First-principles data

With PET-OMat-S (machine-learned potential), we obtain for the Pr-Y-Al compound PrYAl₄ (#216) a mean atomic volume of 21 Å^3/atom. With MACE-MPA-0 (machine-learned potential), we obtain for the aluminum indium nitride AlInN₂ (#156) a mean atomic volume of 13 Å^3/atom. With PET-OMat-S (machine-learned potential), we obtain for the silver copper bromide AgCuBr₂ (#156) a mean atomic volume of 27 Å^3/atom. Calculations on zinc-blende gallium monophosphide with PBE yield a mean atomic volume of 21 Å^3/atom. When it is measured, the volume is 20.24 Å³/atom (diffraction). With PET-OMAD-S (machine-learned potential), we obtain for NiAs-type MoN (P63/mmc) (-3% uniaxial strain along [0001]) a mean atomic volume of 10 Å^3/atom. In experiments on unstrained MoN (P63mc), the volume is 10.01 Å³/atom (diffraction). With MACE-MPA-0 (machine-learned potential), we obtain for scandium orthoaluminate (ScAlO₃) (#12) (+1.6% biaxial strain parallel to (001)) a mean atomic volume of 12 Å^3/atom. In the lab, unstrained ScAlO3 (Pnma) shows a volume of 9.30 Å³/atom (293 K, diffraction). Calculations on AgTlSe2 (I-4m2) with r2SCAN yield a mean atomic volume of 25 Å^3/atom. As measured, AgTlSe2 (P-31m) has a volume of 28.01 Å³/atom (diffraction). Calculations on AlBNP (R3m) with PET-OMat-S (machine-learned potential) yield a mean atomic volume of 12 Å^3/atom. With PBE, we obtain for the barium titanium vanadium sulfide Ba₂TiVS₆ (#164) a mean atomic volume of 23 Å^3/atom. With PET-OMat-S (machine-learned potential), we obtain for the gold tin antimonide AuSn₂Sb₂ (#21) (-0.75% uniaxial deformation along [100]) a mean atomic volume of 27 Å^3/atom. With PBE, we obtain for the hafnium niobium nitride HfNbN₂ (#123) a mean atomic volume of 11 Å^3/atom. Calculations on L12 TiPd3 (Pm-3m) with r2SCAN yield a mean atomic volume of 15 Å^3/atom. When TiPd3 (Pm-3m) is measured, the volume is 13.94 Å³/atom (diffraction).